DFT results

monoclinic K2EuSiSe5 (P2_1/c, No. 14) was studied in revPBE, where its formation energy equals -1.1 eV per atom.
orthorhombic CePt (Cmcm, No. 63) was studied in DFT-PBE, where its formation energy equals -1.1 eV per atom. In experiments on CePt (Cmcm), the formation enthalpy is -207.6 kJ/mol (298 K, high temperature calorimetry).
rutile-type CoF2 was studied in vdW-DF2, where its formation energy equals -2.1 eV per atom. In experiments on it, the formation enthalpy is -666 kJ/mol (tetragonal).
monoclinic AuTeI (P2_1/c, No. 14) was studied in optB86b-vdW, where its formation energy equals -0.1 eV per atom.
Within LAK, tetragonal SrMg3SiN4 (I4_1/a, No. 88) is found to have a formation energy of -1.1 eV per atom.
C15 LaRu2 (Fd-3m) was studied in LAK, where its formation energy equals -0.2 eV per atom.
CsBi4Te6 (C2/m) was studied in optB88-vdW, where its formation energy equals -0.4 eV per atom.
Within RPA, B11 TiAg (P4/nmm) (on the r2SCAN structure) (remark: from hcp Ti) is found to have a formation energy of -0.1 eV per atom. As measured, it has a formation enthalpy of -3.199 kJ/mol (powder, direct synthesis calorimetry).
Within rVV10, alpha-SrSiO3 (C2/c, No. 15) is found to have a formation energy of -3.2 eV per atom. When it is measured, the formation enthalpy is -390.4 kcal/mol (298 K).
alpha-Cd3P2 (P4_2/nmc, No. 137) was studied in AM05, where its formation energy equals 0.0 eV per atom. In the lab, it shows a formation enthalpy of -27.4 kcal/mol, or -0.238 eV/atom (298 K).
orthorhombic CsLiSO4 (Pnma, No. 62) was studied in rev-vdW-DF2, where its formation energy equals -2.0 eV per atom.
Within r²SCAN+rVV10, D023 HfAl3 (I4/mmm, No. 139) is found to have a formation energy of -0.4 eV per atom. As measured, it has a formation enthalpy of -148 kJ/mol (give or take 0.021, at 300 K, by direct drop calorimetry).